Pb7Bi4Se13 (C2/m): calculated and measured properties

Band gap
- calculated, HSE06+D3: 0.83 eV
- calculated, HSEsol: 0.85 eV
- calculated, PBEsol: 0.41 eV
- calculated, r2SCAN: 0.88 eV
- calculated, PBE0: 1.63 eV
- calculated, LDA: 0.33 eV
- calculated, revPBE: 0.76 eV
- calculated, revTPSS: 0.56 eV
- calculated, r2SCAN with spin-orbit coupling, on the r2SCAN+rVV10 structure: 0.22 eV
- calculated, HSE06: 0.95 eV
- calculated, BEEF-vdW: 0.74 eV
- calculated, r2SCAN+D3: 0.81 eV
- calculated, PBE: 0.48 eV
- calculated, OFR2: 0.63 eV
- expt.: 0.23 eV (optical gap, at an unstated temperature, by diffuse reflectance)

Volume
- calculated, OFR2: 28.71 Å³/atom
- calculated, SCAN: 29.54 Å³/atom
- calculated, HSE06: 29.64 Å³/atom
- calculated, PBE0: 29.8 Å³/atom
- calculated, vdW-DF2: 33.41 Å³/atom
- calculated, LDA: 27.57 Å³/atom
- calculated, PBEsol: 28.56 Å³/atom
- calculated, revPBE: 31.81 Å³/atom
- calculated, revTPSS: 29.31 Å³/atom
- calculated, r2SCAN-L: 30.07 Å³/atom
- calculated, BEEF-vdW: 31.36 Å³/atom
- calculated, rev-vdW-DF2: 29.53 Å³/atom
- calculated, PBE: 30.44 Å³/atom
- calculated, HSE06+D3: 27.84 Å³/atom
- expt.: 28.80 Å³/atom (300 K, diffraction)
- expt.: 28.43 Å³/atom (100 K, diffraction)

Density
- calculated, r2SCAN: 7.68 g/cm³
- calculated, PBEsol: 8.029 g/cm³
- calculated, r2SCAN+rVV10: 7.87 g/cm³
- expt.: 7.96 g/cm³ (monoclinic, single crystal, 298 K, calculated from X-ray cell, X-ray diffraction)
- expt.: 8.06 g/cm³ (monoclinic, single crystal, 100 K, calculated from X-ray cell, X-ray diffraction)